First-principles data

We ran PBEsol on Br3Cl3Cs2Pb2 (Pmmm, #47) (+2.4% uniaxial strain parallel to [010]) and found that its atomic volume is 38.6 Å³/atom.
When unstrained Ag2O (Pn-3m) is measured, the volume is 17.50 Å³/atom (diffraction). We ran PET-MAD-S 1.6 (machine-learned potential) on cubic Ag2O (-0.75% uniaxial strain parallel to [110]) and found that its atomic volume is 18.0 Å³/atom.
When HfZr2GeO8 (I-4) is calculated with PBE, the atomic volume is 11.2 Å³/atom.
We ran PET-MAD-S 1.6 (machine-learned potential) on PbH2 (P42/mnm) (at 16 GPa) (remark: doubtful: it relaxed to a cell whose proportions differ from the given one's by over 8%) and found that its atomic volume is 12.1 Å³/atom.
Experimentally, TiCu (P4/mmm) has a volume of 14.08 Å³/atom (diffraction). When TiCu (P-6m2) is calculated with AM05, the atomic volume is 13.7 Å³/atom.
We ran PBEsol on C2HfTi (P4/mmm, #123) and found that its atomic volume is 11.2 Å³/atom.
When Cd2BiTaO6 (R-3) (-1% biaxial strain in the (0001) plane) is calculated with PBE, the atomic volume is 14.1 Å³/atom.
When B5GaP6 (Cm, #8) ((001) plane strained biaxially by +1.5%) is calculated with GFN1-xTB (tight binding), the atomic volume is 14.0 Å³/atom.
When NbRu11 (R32, #155) is calculated with GFN1-xTB (tight binding), the atomic volume is 14.3 Å³/atom.
As measured, CTa (Fm-3m) at ambient pressure has a volume of 11.04 Å³/atom (diffraction). We ran r2SCAN on CTa (P3m1, #156) (at 2 GPa) and found that its atomic volume is 13.8 Å³/atom.
We ran EAM (force field) on Ta3W4Ag (Pm) (at 15 GPa) and found that its atomic volume is 16.0 Å³/atom.
We ran TPSS on BaCaO6Zr2 (Amm2, #38) and found that its atomic volume is 14.6 Å³/atom.